Calculated properties

With MACE-MPA-0+D3(BJ) (machine-learned potential), we obtain for SnGe (P3m1) (+0.75% biaxial strain in the (11-20) plane) a volume per atom of 28.2 Å3/atom.
With HSE06, we obtain for GdCoSi$_3$ (Fmm2) a volume per atom of 15.5 Å3/atom.
With PET-MAD-S 1.6 (machine-learned potential), we obtain for Cs$_5$AgCl$_4$ (I4/mmm) (-0.8% uniaxial strain along [001]) a volume per atom of 44.0 Å3/atom.
With r2SCAN, we obtain for IrSb$_3$ (iridium triantimonide) (Im$\bar{3}$) a volume per atom of 25.4 Å3/atom. Measurements on it find a volume of 24.73 Å³/atom (diffraction).
Calculations on LaAuOS (Cmme) with MACE-MPA-0+D3(BJ) (machine-learned potential) yield a volume per atom of 18.5 Å3/atom.
With CHGNet 0.3.0 (machine-learned potential), we obtain for Hg$_2$STe (P$\bar{4}$m2) (+3% biaxial strain in the (001) plane) a volume per atom of 31.7 Å3/atom.
With PET-OMat-S (machine-learned potential), we obtain for K$_2$Li$_2$HfSe$_4$ (C2/m) a volume per atom of 24.7 Å3/atom.
Calculations on PtBiTe (Pmn2$_1$) with mBEEF yield a volume per atom of 25.5 Å3/atom.
With PBEsol, we obtain for Si$_4$Se$_5$SO$_2$ (C2) a volume per atom of 22.5 Å3/atom.
With TPSS, we obtain for YPdP (F$\bar{4}$3m) a volume per atom of 20.3 Å3/atom.
With PBEsol+D3(BJ), we obtain for Na$_3$Sr$_2$CaAsSb$_2$ (Amm2) a volume per atom of 27.2 Å3/atom.
With LDA, we obtain for TaNbMo2 (P4/mmm) a volume per atom of 15.9 Å3/atom.